Computed values

Formula	Space group	Method	Formation energy [eV per atom]	lab value
Ba2MnInS5	Cmc2_1, No. 36	r²SCAN+rVV10	-1.55	-
Ca3Ir2Zn	R-3c	DFT-r2SCAN	-0.37	-
CaMgZn2H8	P-3	DFT-r2SCAN	-0.20	-
SrCu4Ga6	P-6m2, No. 187	DFT-r2SCAN	-0.22	-
KTl2In3Cl6	C2/m	r²SCAN+rVV10	-1.23	-
CeRh2Ge2	I4/mmm, No. 139	DFT-r2SCAN	-0.93	-
Fr2PaBr6	Fm-3m	r²SCAN+rVV10	-1.94	-
SrPtAs2	Cmcm, No. 63	DFT-r2SCAN	-0.92	-
Zr4GeSi3	Pm	DFT-r2SCAN	-0.95	-
Ra3GaN3	P63/m	r²SCAN+rVV10	-0.58	-
Sr3In2Si4	C2/m, No. 12	DFT-r2SCAN	-0.38	-
Rb2NpSnTe4	P2/m, No. 10	r²SCAN+rVV10	-1.03	-
AgTa2O6	P4/mmm, No. 123	DFT-r2SCAN	-2.33	-
vacancy-ordered double perovskite rubidium hexabromotitanate(IV)	-	r²SCAN+rVV10	-1.71	formation enthalpy -1.733 eV/atom (powder, 298.15 K, National Bureau of Standards evaluation of solution calorimetry)
Y2Ni3Si5	Ibam, No. 72	DFT-r2SCAN	-0.81	-
UIrPt4	F-43m, No. 216	DFT-r2SCAN	-0.40	-
K8Sb2Te	Immm	r²SCAN+rVV10	-0.73	-
TlFeP3O9	P1, No. 1	r²SCAN+U	-2.22	-
PaMo5O16	P2	r²SCAN+U	-2.28	-
Sc2Ni3	Cmce, No. 64	DFT-r2SCAN	-0.43	-
Mo6Ga31	P-1, No. 2	DFT-r2SCAN	-0.12	-
Ta5NbMn4	P4/mmm	DFT-r2SCAN	-0.07	-
Ba6Sr5Mg	Immm, No. 71	DFT-r2SCAN	0.00	-
KSeBr3	P2_1/m, No. 11	r²SCAN+rVV10	-0.84	-